Computed values

Zr6C2B (space group P-31m)
functional: optB88-vdW
cell volume per atom: 18 A^3/atom

CoAuSn4 (space group P4/mmm)
functional: r2SCAN
cell volume per atom: 22 A^3/atom

B5PAs3Sb (space group R3m)
functional: vdW-DF3-opt2
cell volume per atom: 14 A^3/atom

BaRuAs (space group P4/nmm), -1% biaxial strain in the (001) plane
functional: WC
remark: doubtful: it relaxed to a cell whose proportions differ from the given one's by over 8%
cell volume per atom: 26 A^3/atom

chalcopyrite ZnSiAs2 (space group I-42d), at 3 GPa
functional: PET-MAD-S 1.6 (machine-learned potential)
cell volume per atom: 21 A^3/atom

CrCoPd2 (space group P4/mmm)
functional: HISS
remark: doubtful: it relaxed to a cell whose proportions differ from the given one's by over 8%
cell volume per atom: 15 A^3/atom

CdZnSn2As4 (space group I-4), at 1.5 GPa
functional: WC
cell volume per atom: 26 A^3/atom

half-Heusler TiPtGe (space group F-43m), -0.8% biaxial strain in the (001) plane
functional: mBEEF
cell volume per atom: 17 A^3/atom

Cd3HgZn2S6 (space group P3m1)
functional: r²SCAN+D3(BJ)
cell volume per atom: 23 A^3/atom

NiSnGe (space group F-43m)
functional: optPBE-vdW
cell volume per atom: 19 A^3/atom

Sr2Fe2OSe2F2 (space group I4/mmm), at 8 GPa
functional: PBEsol
cell volume per atom: 15 A^3/atom

Ta2Mo3W (space group Cmmm)
functional: EAM (force field)
cell volume per atom: 16 A^3/atom

SiBr2Cl (space group C2/m), at 1 GPa
functional: MACE-MPA-0+D3(BJ) (machine-learned potential)
cell volume per atom: 31 A^3/atom

Fe2O3 (space group R-3c)
functional: r²SCAN+rVV10
remark: doubtful
cell volume per atom: 10 A^3/atom
measured: volume 10.06 Å³/atom (diffraction)

BeZnS2 (space group P-4m2)
functional: WC
cell volume per atom: 17 A^3/atom

B1 NbC
functional: HISS
cell volume per atom: 11 A^3/atom
measured: volume 11.16 Å³/atom (diffraction)